Zn4SSe2Te (space group P3m1), ε_biax = +0.8% in the (0001) plane
functional: Stillinger-Weber (force field)
ΔE vs. the undeformed cell: 1.637 meV/atom
average in-plane normal stress (+ tensile, − compressive): 1.374 GPa

AlNbO4 (space group Cmmm)
functional: DFT-PBE
calculated VBM–CBM gap: 1.44 eV

GaAl5N6 (space group Amm2)
functional: DFT-r2SCAN
a-axis length: 4.213 Å
lattice parameter b: 3.298 Å
cell length c: 17.14 Å
crystal density: 4.024 g/cc
mean nearest-neighbour distance: 1.897 Å

SnSi5Ge5C (space group Pm), ε_[100] = -1%, uniaxial
functional: DFT-PBEsol
electronic density of states near the Fermi level (within about 0.4 eV): 0.124 states/eV per atom
ΔE vs. the undeformed cell: 0.768 meV/atom
uniaxial stress (+ tensile, − compressive): -1.238 GPa

Mg4ZrSnO8 (space group P2/m)
functional: LAK
conduction-band effective mass: 0.54 mₑ

antiperovskite Cr3GaN (space group Pm-3m), ε_biax = -1% in the (001) plane
functional: DFT-PBEsol
electronic density of states near the Fermi level (within about 0.2 eV): 0.974 states/eV per atom
ΔE vs. the undeformed cell: 3.976 meV/atom
average in-plane normal stress (+ tensile, − compressive): -6.096 GPa

SnGe3O8 (space group Cmmm), ε_[010] = -2.4%, uniaxial
functional: revPBE+D3(BJ)
hole conductivity effective mass (directional harmonic mean): 1.404 mₑ

K2PtC2 (space group P-3m1)
functional: DFT-PBE
average volume per atom: 24.6 Å3/atom

sulvanite-type Cu3TaSe4
functional: DFT-r2SCAN
conduction-band effective mass: 1.06 mₑ

Rb2ReF6 (space group P-3m1)
functional: DFT-PBE
average volume per atom: 17.9 Å3/atom

VN (space group P6_3mc)
functional: WC
electronic density of states near the Fermi level (within about 0.2 eV): 0.485 states/eV per atom
mean Fermi speed: 2.377 10⁵ m/s

As4O3S3 (space group C2)
functional: r²SCAN+D3(BJ)-ATM
conduction-band effective mass: 0.59 mₑ

hcp Ti
functional: PET-OMat-S (machine-learned potential)
G_VRH: 60.30 GPa
VRH-averaged elastic modulus E: 152.5 GPa
C11: 196.1 GPa
C12: 45.58 GPa
C13: 72.09 GPa
C33: 202.6 GPa
expt.: shear modulus = 45 GPa, Young's modulus = 116 GPa (hcp, 293 K), C11 = 162.4 GPa (single crystal, 300 K), C12 = 90 GPa (single crystal), C13 = 69 GPa (α, hexagonal close-packed, single crystal, 298 K, adiabatic), C33 = 180.7 GPa (hcp, single crystal, 298 K)

LiCo3C (space group Pm-3m), no spin
functional: DFT-PBEsol
electronic density of states near the Fermi level (within about 0.2 eV): 1.443 states/eV per atom
E − E(FM start): 32.17 meV per Co atom

HfZr2TiO8 (space group P-42m), ε_biax = -0.75% in the (001) plane
functional: DFT-PBE
a-axis length: 5.063 Å
cell length c: 5.120 Å
crystal density: 6.793 g/cc
mean nearest-neighbour distance: 2.005 Å
minimum first-shell distance around Ti: 1.868 Å
longest Ti–X distance (X = first-shell neighbor): 1.868 Å

BaSrTi2O6 (space group Imm2)
functional: DFT-PBEsol
formation energy from the elements: -3.24 eV atom⁻¹

Ti2SeTe3 (space group P3m1), keeping the Mo2SeTe3 lattice
functional: DFT-r2SCAN
electronic density of states near the Fermi level (within about 0.2 eV): 0.520 states/eV per atom

TlAlH4 (space group I4/mcm), ε_biax = +4.5% in the (001) plane
functional: DFT-PBE
conduction-band effective mass: 0.30 mₑ

CdSc2S4 (space group Ama2)
functional: DFT-PBE
hole conductivity effective mass (directional harmonic mean): 0.612 mₑ

Ba2ScTaO6 (space group P4/mmm)
functional: DFT (LDA)
remark: doubtful
hole conductivity effective mass (directional harmonic mean): 1.648 mₑ

ZnCdTe2 (space group P3m1), ε_[11-20] = -1.5%, uniaxial
functional: bond-order (force field)
ΔE vs. the undeformed cell: 0.482 meV/atom
uniaxial stress (+ tensile, − compressive): -0.476 GPa

ZrSSe (space group P3m1)
functional: r²SCAN+rVV10
C33: 36.69 GPa
C44: 10.21 GPa
polycrystalline Poisson's ratio ν (Hill average): 0.222

FePtNi4 (space group P3m1)
functional: DFT-PBEsol
a-axis length: 2.560 Å
cell length c: 12.24 Å
crystal density: 11.61 g/cc
mean nearest-neighbour distance: 2.462 Å
minimum first-shell distance around Ni: 2.433 Å
longest Ni–X distance (X = first-shell neighbor): 2.668 Å

Mg3SSe2 (space group P3m1), ε_[11-20] = -0.5%, uniaxial
functional: DFT-PBE
ΔE vs. the undeformed cell: 0.105 meV/atom
uniaxial stress (+ tensile, − compressive): -0.251 GPa

LiNO3 (space group R3m)
functional: GW (G₀W₀@PBE)
calculated VBM–CBM gap: 6.76 eV

ZrTiSi2 (space group P2_1/m)
functional: RPBE
calculated VBM–CBM gap: 0.00 eV

HfZrO4 (space group P-4m2), ε_biax = +0.75% in the (001) plane
functional: HSE06@PBE
calculated VBM–CBM gap: 6.19 eV

half-Heusler TaFeSb (space group F-43m)
functional: DFT-PBE
crystal density: 11.28 g/cc
mean nearest-neighbour distance: 2.578 Å
a-axis length: 5.955 Å
mean bond length between the Ta site and its 4 nearest neighbours: 2.578 Å
expt.: a = 5.938 Å (cubic half-Heusler, ceramic, powder XRD)

Fe3Co (space group Pm-3m)
functional: LAK
electronic density of states near the Fermi level (within about 0.2 eV): 0.857 states/eV per atom
spin polarization around the Fermi energy: -69.02 %
largest local magnetic moment (spin contribution): 2.938 Bohr magnetons

CdHgSTe (space group P3m1), ε_[0001] = +1%, uniaxial
functional: DFT-PBE
remark: without LO-TO splitting
top zone-centre optical mode: 238 cm⁻¹

Rb4Au6S5 (space group P31m)
functional: PW91
conduction-band effective mass: 0.71 mₑ

GaBAs2 (space group P-4m2), keeping the GaBP2 lattice
functional: DFT-r2SCAN
mean nearest-neighbour distance: 2.115 Å
mean bond length between the As site and its 4 nearest neighbours: 2.173 Å